Calculated properties

| crystal | space group | system | method | remark | atomic volume [Å³/atom] | measured |
|---|---|---|---|---|---|---|
| BaAl2TiO6 | R-3 | - | MACE-MPA-0+D3(BJ) (machine-learned potential) | - | 13.7 | - |
| ZrCo2Sb2 | P-3m1 | - | r²SCAN | - | 18.2 | - |
| monoclinic Ti<sub>2</sub>Ta<sub>2</sub>Nb<sub>2</sub>C<sub>3</sub> | C2/m | -1.5% strain applied along the [100] axis | SevenNet-0 (machine-learned potential) | - | 13.9 | - |
| Nb5Ru | P4/mmm | -1% biaxial strain in the (001) plane | MACE-MPA-0 (machine-learned potential) | - | 17.2 | - |
| PdIn | C2/m | - | r²SCAN | - | 18.7 | - |
| rhombohedral ordered In<sub>0.4</sub>Al<sub>0.6</sub>P | R3m | - | PBEsol | - | 22.4 | - |
| SrCuO2 | Cmmm | - | r²SCAN | - | 14.1 | - |
| tetragonal FeRh<sub>2</sub>Al<sub>3</sub> | P4/mmm | - | r²SCAN | - | 12.6 | - |
| orthorhombic CaCuO<sub>2</sub> | Pmmn | - | optB88-vdW | doubtful: it relaxed to a cell whose proportions differ from the given one's by over 8% | 11.8 | - |
| trigonal ordered Ga<sub>0.875</sub>Al<sub>0.125</sub>Te<sub>0.25</sub>Se<sub>0.75</sub> | P3m1 | - | PET-MAD-S 1.6+D3(BJ) (machine-learned potential) | - | 25.8 | - |
| monoclinic C<sub>13</sub>H<sub>10</sub>N<sub>4</sub>O<sub>5</sub> | C2 | 2 GPa | r²SCAN+D3(BJ)-ATM | - | 8.8 | C13H10N4O5 (C2) at ambient pressure: volume 9.89 Å³/atom (120 K, diffraction) |
| trigonal Ni<sub>3</sub>CuAl<sub>2</sub> | P3m1 | (11-20) in-plane biaxial strain of +1.2% | LDA | - | 11.5 | - |
| tetragonal IrRhGa<sub>4</sub> | P4/mmm | - | PET-OMAD-S (machine-learned potential) | - | 16.8 | - |
| cubic Zn<sub>4</sub>P | Pm-3m | - | vdW-DF-cx | - | 20.2 | - |
| LaCoO3 | Imma | - | PET-OMat-S (machine-learned potential) | - | 11.5 | LaCoO3 (Pm-3m): volume 11.15 Å³/atom (diffraction) |
| tetragonal MnGa<sub>2</sub>Se<sub>4</sub> | I-4 | -0.5% strain applied along the [001] axis | TPSS | - | 25.4 | unstrained MnGa2Se4 (I-4): volume 24.76 Å³/atom (diffraction) |